| Formula | Space group | Case | lab value | Method | Remark | Result |
|---|---|---|---|---|---|---|
| (010)-oriented La<sub>4</sub>N<sub>2</sub>O<sub>3</sub> surface | C2/m | 7.3 Å slab | - | DFT (LDA) | - | electron affinity 1.95 eV |
| TiTaMoRu | F-43m | neutral Ta<sub>Ti</sub>, 32-atom cell, μ<sub>i</sub> = μ<sub>i</sub>(pure element) | - | DFT (r2SCAN) | - | energy of formation 0.02 eV |
| Ba2AuSb | Fm-3m | (110) surface, 5.7 Å film | - | hybrid DFT (HSE06) | - | average nearest-neighbor distance 3.360 Å; film thickness measured between the outermost atomic centers 2.832 Å; shortest interatomic contact 3.310 Å |
| (110)-oriented SrY<sub>4</sub>In<sub>5</sub> surface | P4/mmm | 5.3 Å slab | - | DFT-PBEsol | - | WF 3.37 eV |
| ordered In<sub>0.8</sub>Ga<sub>0.2</sub>P | I-4 | - | - | hybrid DFT (HSE06) | - | lattice constant a 9.185 Å; unit cell dimension c 5.815 Å |
| Pd<sub>2</sub>AuAg<sub>2</sub>In<sub>2</sub> | C2/m | neutral B<sub>i</sub>, 28-atom cell, μ<sub>i</sub> = μ<sub>i</sub>(pure element) | - | DFT-PBEsol | - | energy of formation 1.27 eV |
| K2AcBiSe4 | P2/m | Ba substituting for Ac, 1 in 4 | - | r2SCAN+SOC | doubtful: it includes the strain energy of another functional's geometry | substitutional energy 2.33 eV |
| NiZrGeAs | P4/nmm | - | - | MACE-MPA-0 (machine-learned potential) | - | enthalpy of formation -0.68 eV per atom |
| NbW<sub>2</sub>MoS<sub>8</sub> | Pmm2 | Ta<sub>W</sub> (site 2 of 2), substituted fraction x = 1/4 | - | DFT-PBEsol | - | density of states within about 0.4 eV of the Fermi energy 0.422 states/eV per atom |
| SrAuCuGe<sub>2</sub> | I-4m2 | - | - | r2SCAN+SOC | - | enthalpy of formation -0.46 eV per atom |
| TiV<sub>2</sub>Mo | F-43m | Ag<sub>Mo</sub>, 25% Ag doping | - | DFT (r2SCAN) | - | lattice constant a 6.165 Å; average bond length at the dopant site (8 nearest neighbors) 2.734 Å; change in cell volume per atom 0.610 % |
| Mg2Pb3S4Se | C2/m | neutral Mg-on-Pb antisite (next to 3 S and 3 Se), 30-atom cell, from the pure elements | - | DFT-PBEsol | - | energy of formation -1.56 eV |
| epsilon-Ag3Sn | Pmmn | - | volume = 18.49 Å³/atom (diffraction) | PET-MAD-S 1.6 (machine-learned potential) | - | volume per atom 18.9 Å3/atom |
| Ba8Bi5Se | I-4 | neutral Bi vacancy (site 2 of 2), 28-atom cell | - | hybrid DFT (HSE06) | - | density of states within about 0.4 eV of the Fermi energy 0.100 states/eV per atom |
| LaH<sub>2</sub>Cl | R-3m | atomically thin sheet, N = 2 layers | - | TASK | - | electron effective mass 1.72 m_0 |
| KAlSeTe | I2<sub>1</sub>2<sub>1</sub>2<sub>1</sub> | - | - | PET-OMAD-S (machine-learned potential) | - | volume per atom 31.9 Å3/atom |
| LaSc<sub>5</sub>Al<sub>4</sub> | P4/mmm | - | - | PET-OMAD-S (machine-learned potential) | - | C44 44.21 GPa; Poisson's ratio ν<sub>H</sub> in the Hill approximation 0.289; polycrystalline longitudinal elastic wave velocity v<sub>l</sub> 5.199 km s⁻¹; v<sub>t</sub> (polycrystal) 2.834 km s⁻¹; Debye characteristic temperature from elastic data 342.3 K |
| AsSeCl | P6<sub>3</sub>mc | - | - | DFT (LDA) | - | C13 15.89 GPa; C33 38.45 GPa; C44 12.71 GPa; Poisson's ratio ν<sub>H</sub> in the Hill approximation 0.257 |
| MoPd6Al | P4/mmm | Ta substituting for Mo, 1 in 4 | - | rMS-RPBEl | doubtful: it includes the strain energy of another functional's geometry | substitutional energy -2.06 eV |
| Hf2ZrS2Se4 | C2/m | sheet, 2 layers | - | vdW-DF-C09 | - | electron affinity 5.14 eV |
| LiUN2 | I41/amd | Y substituting for U, 12.5% Y | - | MVS | - | density of states within about 0.4 eV of the Fermi energy 0.194 states/eV per atom; spin polarisation near the Fermi level 86.19 %; total magnetic moment per cell 4.996 μ_B; largest local spin magnetic moment μ<sub>spin</sub> 1.040 μ_B |
| Mg<sub>2</sub>TaPt<sub>3</sub> | P4/mmm | - | - | WC | - | density of states within about 0.4 eV of the Fermi energy 0.426 states/eV per atom |
| CoNi<sub>2</sub> | - | (001)-oriented film, about 10 Å thick, with ruthenium in place of the outermost nickel | - | DFT (r2SCAN) | - | net magnetization 1.31 μB per atom |
| BeHg<sub>2</sub>Te<sub>3</sub> | P3m1 | - | - | r2SCAN0 | - | calculated E<sub>LUMO</sub> − E<sub>HOMO</sub> 1.269 eV |
| VRuMo<sub>2</sub>O<sub>10</sub> | P4 | neutral v<sub>O</sub> (next to 1 V), 28-atom supercell | - | DFT-PBEsol | doubtful | spin polarisation near the Fermi level 41.90 %; total magnetic moment per cell 3.215 μ_B |
| (10-11)-oriented CuAl<sub>4</sub> surface | R-3m | 9.7 Å slab | - | EAM (force field) | - | surface energy 1.13 J m⁻² |
| AlNaPO4F | #15 | silicon at the phosphorus position (Si_P), site fraction 1/4 | - | r2SCAN+rVV10 | - | substitutional energy 1.50 eV |
| MnSeTe | P3m1 | - | - | rVV10 | - | net magnetization 1.01 μB per atom |
| MnAl2 | Fddd | neutral Mn vacancy, 24-atom cell | - | PBEsol+DMFT | - | largest screened d-shell local moment in the paramagnetic phase 1.727 μ_B; maximum short-time (τ = 0) d-shell moment 2.532 μ_B |
| BaSrPt | F-43m | Al<sub>Pt</sub>, substituted fraction x = 1/8 | - | r2SCAN+rVV10 | doubtful | substitutional energy 2.40 eV |
| Cd<sub>3</sub>MgZn<sub>2</sub>Se<sub>5</sub>Te | Cm | - | - | hybrid DFT (HSE06) | - | volumetric mass density 5.106 g cm⁻³; average nearest-neighbor distance 2.550 Å; lattice constant a 14.16 Å; b 4.269 Å; unit cell dimension c 12.07 Å; lattice angle β of the conventional cell 115.3 degrees |
| ordered WSe<sub>0.5</sub>Te<sub>1.5</sub> | Cm | - | - | optB88-vdW | doubtful: it includes the strain energy of another functional's geometry | enthalpy of formation -0.04 eV per atom |